Computed values

WMn (Pm-3m) was studied in PET-OMat-S (machine-learned potential) (remark: not the ground state), where its bulk modulus B equals 238 GPa.

Within GGA-PBE, CoPtNi2 (#160) is found to have a ΔH_f of 0.02 eV per atom.

Within PW91, CaCN2 (R-3m) is found to have an electron effective mass of 0.62 mₑ.

Within PBE+D3(BJ), TiSnS4 (#156) (under biaxial strain of +1% in the (0001) plane) is found to have a strain energy E_s of 1.867 meV atom⁻¹ and a mean biaxial stress (tension positive) of 1.552 GPa.

Within rigid-ion Morse (force field), titanium orthosilicate (TiSiO4) (#65) (under biaxial strain of -2% in the (001) plane) (remark: without LO-TO splitting) is found to have an ω_max(Γ) of 992 cm-1.

Within GGA-PBEsol, a sheet of FeCoO4 (+1% biaxial strain in its plane) (remark: doubtful) is found to have a minimum first-shell distance around O of 1.849 Å.

In the lab, Co (Fm-3m) shows a C12 of 160 GPa (298 K), a C44 of 92 GPa (298 K) and a Poisson's ratio of 0.337 (β (fcc), 298 K). In the lab, Co (P63/mmc) shows a transverse speed of sound of 3000 m/s. In the lab, Co (cubic close-packed (fcc), nanocrystalline, Fm-3m) shows an ordered moment of 1.8 μB (film, 21.6 nm, for Co, 300 K, SQUID magnetometry). In the lab, Co (fcc + hcp) shows a longitudinal speed of sound of 5.749 km/s (polycrystal, cast, mixed 33% fcc and 67% hcp). Within r²SCAN, cobalt (Co) (#225) is found to have a stiffness matrix element C12 of 169.9 GPa, a stiffness matrix element C44 of 160.2 GPa, a max. atomic spin moment m_s of 1.910 μB, a Poisson's ratio from the Hill-averaged bulk and shear moduli of 0.284, a speed of sound (longitudinal, polycrystalline) of 6.193 km/s and a speed of sound (shear waves, polycrystal) of 3.402 km/s.

Within PBE+D3(BJ), TaMo2ReS8 (#25) (under biaxial strain of +2% in the (010) plane) is found to have a longest S–X distance (X = first-shell neighbor) of 2.460 Å and a lattice strain perpendicular to the (010) planes of -0.676 %.

Within GFN1-xTB (tight binding), Si5Ge4Sn (R3m) (at 4 GPa) is found to have a calculated electronic band gap of 0.00 eV.

ordered Sn0.25Si0.75 (#42) (under biaxial strain of -0.75% in the (010) plane) was studied in GGA-PBE, where its strain energy E_s equals 1.148 meV atom⁻¹ and its mean biaxial stress (tension positive) equals -0.974 GPa.

Li3BiO4 (Pmn21) was studied in BLYP, where its electron effective mass equals 0.58 mₑ.

cubic Sr2CdWO6 was studied in PET-OMat-S (machine-learned potential), where its average volume per atom equals 14.5 Å³/atom.

Within GGA-PBEsol, CoPt3Ni2Cu6 (#25) (under biaxial strain of +2.4% in the (100) plane) is found to have a magnetic moment of 0.15 μB/atom.

Li2IrFeO4 (#166) (at p = 1.5 GPa) was studied in GGA-PBE (remark: doubtful: the run may have ended in a false, metastable or unconverged electronic or spin state), where its magnetic moment equals 0.26 μB/atom.

TiMoN2 (P-6m2) (+1.5% uniaxial strain along [0001]) was studied in r²SCAN, where its DOS within ~0.2 eV of E_F equals 0.443 states/eV per atom.

Measurements on Ta0.20W0.80 (alloy, A2 (bcc), Im-3m) find a Debye temperature of 354 K (calorimetric, low-temperature limit). Measurements on Ta0.2W0.8 (alloy, Im-3m) find a Young's modulus of 321 GPa (polycrystal, powder metallurgy, read from smoothed curve). TaW4 (Fmmm) was studied in PET-OMat-S (machine-learned potential), where its G_VRH equals 115.3 GPa, its E_Hill equals 303.2 GPa, its Poisson's ratio from the Hill-averaged bulk and shear moduli equals 0.314, its speed of sound (longitudinal, polycrystalline) equals 4.808 km/s, its speed of sound (shear waves, polycrystal) equals 2.502 km/s and its Debye temperature Θ_D from the average sound velocity equals 327.3 K.

Cs4RhCuC4 (#164) (under biaxial strain of +3% in the (11-20) plane) was studied in GGA-PBEsol, where its average volume per atom equals 28.9 Å³/atom.

Within r2SCAN+D4, Zn2NBr (P3m1) (remark: doubtful) is found to have an orientationally averaged effective hole mass (harmonic average) of 0.237 mₑ.

Within GGA-PBE, AlNbO4 (P-4m2) (on the lattice of ScNbO4) is found to have a calculated minimum vertical band gap of 1.768 eV.

Within PET-OMat-S (machine-learned potential), Zn4S2SeTe (P3m1) (P3m1 order with 40% unlike pairs) is found to have a relative energy taking the P3m1 atomic ordering with 20% unlike-species pairs as zero of 0.720 meV atom⁻¹.

Within EAM (force field), NiAl5 (#12) is found to have an average volume per atom of 15.7 Å³/atom.

Mg2TiGeO6 (R3) was studied in GGA-PBE, where its calculated electronic band gap equals 3.01 eV.

Within r2SCANh, YScAlN3 (#156) (same cell size and shape as YScGaN3) is found to have a calculated minimum vertical band gap of 2.642 eV.

MgPb2Zn5Te8 (#156) was studied in GGA-PBE, where its orientationally averaged effective hole mass (harmonic average) equals 0.480 mₑ.